Q: What does PBEsol on HSE06 bands + spin-orbit coupling give for zinc blende cadmium telluride [F4̄3m] (ε_biax = -0.5% in the (110) plane)?
A: The electron mobility (directional average, 300 K) is 1311 cm²/(V s), the mean electron mobility in the plane of strain at 300 K is 1306 cm²/(V s), the cross-plane electron mobility (normal to the strained plane, 300 K) is 1320 cm²/(V s), the orientation-averaged mobility of holes at 300 K is 108.5 cm²/(V s), the average hole mobility in the strained plane at 300 K is 119.8 cm²/(V s) and the μ_h,⊥ (⊥ to strained plane, T = 300 K) is 85.80 cm²/(V s).
In the lab, unstrained CdTe (F-43m) shows an electron mobility of 1050 cm²/(V s) (295 K) and a hole mobility of 100 cm²/(V s) (295 K).

Q: What does PBE+D3(BJ) give for wurtzite aluminum nitride [P6₃mc] (external pressure of 3 GPa)?
A: The conduction-band effective mass is 0.31 m_0.